Computed values

trigonal Se (space group #154), +3% uniaxial deformation along [11-20], cell otherwise fixed by PBE+D3(BJ) (remark: without LO-TO splitting) -> top zone-centre optical mode 206 1/cm; vs experiment: unstrained Se (P3221): highest zone-centre phonon 237 cm⁻¹ (Raman-active A1 mode)
CdTe2Zn (space group #156), under 3 GPa pressure by PET-OMat-S+D3(BJ) (machine-learned potential) -> lowest zone-centre optic mode frequency (negative when imaginary) 19.91 1/cm